Formula & Space group & System & Method & Remark & Result & measured \\
\hline
Bi2TiCrO8 & I-4 & - & GGA-PBE & doubtful & mass density 6.755 g/cc; mean nearest-neighbour distance 1.872 Å; length of lattice vector a 5.220 Å; unit cell dimension c 11.65 Å; average distance from the Cr site to its 4 nearest neighbors 1.670 Å & - \\
orthorhombic Si$_3$Ge$_2$Sn & Imm2, #44 & - & PET-OMat-S (machine-learned potential) & - & cell volume per atom 23.8 Å³ per atom & - \\
orthorhombic BaZrNi$_8$Sn$_2$ & Cmmm, #65 & - & RPBE & - & calculated band gap 0.00 eV & - \\
trigonal CdHg$_2$Te$_3$ & P3m1, #156 & - & PBE0 & doubtful: the run may have ended in a false, metastable or unconverged electronic or spin state & calculated band gap 0.33 eV & - \\
rhombohedral ZrSiC$_2$ & R3m, #160 & - & GGA-PBE & without LO-TO splitting & top zone-centre optical mode 752 1/cm & - \\
tetragonal AgI & - & - & PBE+D3 & without LO-TO splitting & top zone-centre optical mode 120 1/cm & AgI (P63mc): highest zone-centre phonon 112 cm⁻¹ (nanostructure, Raman scattering) \\
cubic LiAu & Pm$\bar{3}$m, #221 & at the lattice parameters of LiHg & GGA-PBE & - & mean nearest-neighbour distance 2.890 Å; average distance from the Au site to its 8 nearest neighbors 2.890 Å & - \\
cubic Si$_4$Ge$_3$C & P$\bar{4}$3m, #215 & - & PET-MAD-S 1.6 (machine-learned potential) & - & cell volume per atom 18.0 Å³ per atom & - \\